| Crystal | Symmetry | Case | experiment | Functional | Result |
|---|---|---|---|---|---|
| Au5Ag | C2/m | - | - | DFT (PBEsol) | shortest distance between two atoms 2.867 Å |
| SrNaAs | P-62m, hexagonal | (10-10) face, 20.2 Å thick film | - | PBE0@PBE | ionization energy 3.58 eV |
| L10 CoNi | P4/mmm | - | CoNi (alloy, Fm-3m): ordered moment = 1.8 μB (for Co, neutron diffuse scattering) | DFT-LDA | density of states within about 0.2 eV of the Fermi level 1.190 states/eV per atom; mean Fermi velocity 3.181 10⁵ m/s; spin polarisation near the Fermi level -72.87 %; largest spin moment on one atom 1.576 μB |
| TaVO4 | Cmmm, orthorhombic | - | - | DFT (PBEsol) | density of states within about 0.2 eV of the Fermi level 0.551 states/eV per atom; spin polarisation near the Fermi level 88.42 %; largest spin moment on one atom 1.672 μB |